Computed values

Crystal, Space group, System, Functional, Remark, Result, observed
cubic strontium titanium oxide, "Pm-3m, No. 221", lattice fixed to that of BaTiO3, PET-OMAD-S (machine-learned potential), -, shear modulus (Hill average) 94.40 GPa; Young's modulus (Hill average) 229.6 GPa; elastic constant C11 250.6 GPa; elastic constant C12 76.83 GPa; elastic constant C44 99.77 GPa, "unstrained SrTiO3 (Pm-3m): shear modulus 115 GPa, Young's modulus 285 GPa; unstrained SrTiO3 (cubic, Pm-3m): C11 318 GPa (single crystal, 298 K), C12 102.5 GPa (single crystal), C44 121.5 GPa (single crystal, 298 K, adiabatic)"
orthorhombic magnesium tin arsenide MgSnAs2, "Ima2, No. 46", -, PET-OMat-S (machine-learned potential), doubtful: it relaxed to a cell whose proportions differ from the given one's by over 8%, formation energy -0.08 eV/atom, -
wurtzite AlAs, P63mc, "-3% biaxial strain in the (10-10) plane, other dimensions held", AM05, -, "energy relative to the unstrained cell 23.29 meV/atom; mean in-plane stress, positive in tension -5.684 GPa", -
orthorhombic Na2GeO3 (sodium germanate), "Cmc2_1, No. 36", under 20 GPa pressure, PET-MAD-S 1.6+D3(BJ) (machine-learned potential), -, volume 9.7 Å³/atom, Na2GeO3 (Cmc21) at ambient pressure: volume 13.83 Å³/atom (diffraction)
trigonal chromium manganese telluride CrMnTe2, "P-3m1, No. 164", -, HSEsol, -, calculated band gap 0.00 eV, -
tetragonal Li-Pb-In compound Li2PbIn, "P4/mmm, No. 123", "P4/mmm ordering, 67% unlike pairs", PBE, -, volume 21.3 Å³/atom, -
B2 AlRu, -, "uniaxial strain ∥ [111]: -3%, transverse dimensions constant", PBEsol, -, lowest optical phonon at the zone centre (negative if imaginary) 326.7 cm⁻¹, -
monoclinic manganese zinc telluride MnZnTe2, "Cm, No. 8", "(010) biaxial strain, ε_∥ = +1.5%, ε_⊥ = 0", LDA, -, largest spin moment on one atom 4.612 μB, -
tetragonal lead niobium zirconium oxide Pb2NbZrO6, "P4/mmm, No. 123", "(001) biaxial strain, ε = +1%", PBE, -, lattice constant a 4.177 Å; lattice constant c 8.222 Å; density 8.038 g/cm³; mean distance to the nearest neighbour 2.230 Å; shortest distance from Pb to its first shell of neighbours 2.929 Å; longest distance from Pb to its first shell of neighbours 2.954 Å, -
PdAl2Si2, P-3m1, -, LDA, -, density of states within about 0.2 eV of the Fermi level 0.305 states/eV per atom, -
Ga3Al3P2As4, P3m1, -, HSE06@PBE, -, calculated band gap 1.77 eV, -
pseudobrookite magnesium dititanate, -, -, GFN1-xTB (tight binding), -, volume 9.9 Å³/atom, volume 11.37 Å³/atom (diffraction)
Ge3Pb2C3, P3m1, -, PBE, -, density 7.889 g/cm³; mean distance to the nearest neighbour 2.098 Å; lattice constant a 3.298 Å; lattice constant c 14.93 Å; mean distance from the Pb site to its first shell of neighbours 2.380 Å, -
cubic Ni3Ge2Si3As6, "I-43m, No. 217", -, PBE, -, volume 18.2 Å³/atom, -
LiCdH2, P4/mmm, -, MACE-MPA-0 (machine-learned potential), -, bulk modulus 35 GPa, -
hexagonal zirconium titanium vanadium nitride ZrTiVN, "P-6m2, No. 187", "(0001) biaxial strain, ε = -2%", PET-OMAD-S (machine-learned potential), -, "energy relative to the unstrained cell 11.46 meV/atom; mean in-plane stress, positive in tension -6.668 GPa", -